Computed values

With GFN1-xTB (tight binding), we obtain for wurtzite GaP [P6_3mc] (uniaxially strained by +1.5% along [1-100]) an E_strain of 1.621 meV/atom and an axial stress under uniaxial loading (tensile positive) of 1.553 GPa.
With rev-vdW-DF2, we obtain for O2SnZn [P4mm] a cell volume per atom of 16 Å³/atom.
With DFT (PBEsol), we obtain for Mg5Se4Te [I-4m2] a hole effective mass (harmonic mean over directions) of 0.709 m_e.
With DFT (r2SCAN), we obtain for NbO6Pb2Ti [P4/mmm] (uniaxially strained by +2% along [110]) a total magnetic moment per atom of 0.1 μB per atom.
Calculations on AlLa2O6Sc [R-3] ((0001) plane strained biaxially by -1.6%) with SevenNet-0 (machine-learned potential) yield a cell volume per atom of 12 Å³/atom.
With DFT (PBEsol), we obtain for Be2MgO5Zn2 [Cm] ((001) plane strained biaxially by -1.5%) a cell length a of 15.82 angstrom, a lattice constant b of 2.939 angstrom, a c of 4.224 angstrom, a theoretical density of 4.431 g/cc, a mean NN distance of 1.752 angstrom and a distance from zinc to the closest atom in its first coordination shell of 1.927 angstrom.
With DFT (PBE), we obtain for open-framework Si (Si24) a polycrystalline P-wave velocity of 8.154 km s⁻¹, a polycrystalline shear wave velocity of 4.738 km s⁻¹ and an elastic-constant Debye temperature TD of 558.7 K. Experimentally, Si (Fd-3m) has a longitudinal speed of sound of 9101 m/s, or 9.101 km/s and a transverse speed of sound of 5.39 km/s (single crystal). Experimentally, Si (cubic, Fd-3m) has a Debye temperature of 645 K (single crystal).
With WC, we obtain for 211 MAX phase AlCNb2 (remark: doubtful: it includes the strain energy of another functional's geometry) a formation energy of -0.6 eV per atom.
Calculations on CLaLuO [R3m] (uniaxially strained by -3% along [0001]) with DFT (PBEsol) yield a cell length a of 3.583 angstrom, a c of 17.07 angstrom, a theoretical density of 8.972 g/cc, a mean NN distance of 2.466 angstrom, a distance from carbon to the closest atom in its first coordination shell of 2.441 angstrom and a d_max from C to its first coordination shell of 2.555 angstrom.
Calculations on a 2D slab of AsGeSe (uniaxially strained in-plane by +2%, normal to a shortest lattice vector) with DFT (PBE) yield an E_vac − E_CBM of 3.9 eV.
With LAK, we obtain for a 2D slab of HfO2 (remark: doubtful) an effective mass of electrons of 1.69 m_e.
With DFT (PBE), we obtain for CdO3Zn2 [P3m1] ((0001) plane strained biaxially by -1%) an E_strain of 1.492 meV/atom and an average in-plane normal stress (+ tensile, − compressive) of -1.627 GPa.
Calculations on PtTaTe4 [P2/m] with r2SCAN+rVV10 yield a theoretical band gap of 0.0 eV.
With vdW-DF2, we obtain for K3Sb [P6_3/mmc] (1 GPa) a theoretical band gap of 0.4 eV. When K3Sb (hexagonal, Na3As type, P63/mmc) is measured, the band gap is 1.1 eV (n-type).
Calculations on Hf2ZrVO8 [Cmmm] (-3.6% biaxial strain in the (001) plane, other dimensions held) with hybrid DFT (HSE06) yield a total magnetic moment per atom of 0.1 μB per atom.
Calculations on SiC [Pnnm] with DFT (PBEsol) (remark: doubtful: the gap is so narrow that the bands may be crossed or inverted) yield a theoretical direct band gap of 1.639 eV. Measurements on SiC (3C, F-43m) find a smallest direct gap of 6.0 eV (298 K).
Calculations on MgO10Sn4Zn [Amm2] ((001) plane strained biaxially by +1%) with DFT (r2SCAN) (remark: doubtful) yield a hole effective mass (harmonic mean over directions) of 1.623 m_e.
Calculations on Cd2SeTe [R3m] with PET-MAD-S 1.6+D3(BJ) (machine-learned potential) yield an elastic tensor component C44 of 12.36 GPa, a Poisson's ratio (Voigt–Reuss–Hill average) of 0.356, a polycrystalline P-wave velocity of 3.309 km s⁻¹, a polycrystalline shear wave velocity of 1.565 km s⁻¹ and an elastic-constant Debye temperature TD of 166.1 K.
With PET-MAD-S 1.6 (machine-learned potential), we obtain for CaGeH4 [P-6m2] (remark: doubtful: it relaxed to a cell whose proportions differ from the given one's by over 8%; without LO-TO splitting) a highest optical phonon frequency at Γ of 1325 cm-1.
Calculations on Nb2O9Pb3Zr [P4mm] with optB88-vdW yield a density of electronic states g(E) within roughly 0.4 eV on either side of the Fermi level of 0.283 states/eV per atom.
With DFT (PBEsol), we obtain for AsIn3PSb [P3m1] an elastic tensor component C44 of 21.73 GPa.
With GLLB-SC, we obtain for Al3O6Y [R3] (uniaxially strained by +1.6% along [0001]) (remark: doubtful) a hole effective mass (harmonic mean over directions) of 2.303 m_e.
Calculations on As3In7P4 [R3m] with PET-OMat-S (machine-learned potential) yield a Hill shear modulus of 28.86 GPa, a modulus of elasticity (Hill average) of 73.28 GPa, an elastic tensor component C11 of 97.58 GPa, an elastic tensor component C12 of 33.77 GPa, an elastic tensor component C13 of 27.48 GPa and an elastic tensor component C33 of 104.7 GPa.
With DFT (PBE), we obtain for CSiW2 [R-3m] a formation energy of 0.1 eV per atom.
With DFT (PBEsol), we obtain for GaGdGe [P-6m2] (remark: doubtful) a density of electronic states g(E) within roughly 0.2 eV on either side of the Fermi level of 0.272 states/eV per atom and a spin polarization ratio near the Fermi energy of -3.77 %.
With DFT (r2SCAN), we obtain for BGaN4Y2 [Pm] (remark: doubtful) a hole effective mass (harmonic mean over directions) of 0.692 m_e.
With optB88-vdW, we obtain for AsI2PbSc [P-6m2] an effective mass of electrons of 1.03 m_e.
Calculations on HfN2W [P-6m2] (lattice fixed to that of VWN2) with DFT (PBE) yield a theoretical band gap of 0.0 eV.
Calculations on face-centered cubic Ti with DFT (LDA) yield a cell volume per atom of 16 Å³/atom. As measured, Ti (P63/mmc) has a volume of 17.64 Å³/atom (diffraction).
With DFT (r2SCAN), we obtain for c-In2O3 a cell volume per atom of 13 Å³/atom. Experiment gives it a volume of 12.94 Å³/atom (diffraction).
Calculations on Ge2SbTe5Y [P3m1] (lattice fixed to that of ScGe2SbTe5) with rVV10 yield a Hill shear modulus of 27.86 GPa, a modulus of elasticity (Hill average) of 70.06 GPa, an elastic tensor component C11 of 86.31 GPa, an elastic tensor component C12 of 23.56 GPa and an elastic tensor component C13 of 33.90 GPa.
With DFT (PBEsol), we obtain for cristobalite-type GeO2 [P4_12_12] a minimum optical phonon frequency ω_min at the Γ point (imaginary modes negative) of 71.31 cm-1 and an average high-frequency dielectric constant of 2.960. Measurements on GeO2 (P42/mnm) find an electronic permittivity of 4.4 (along c).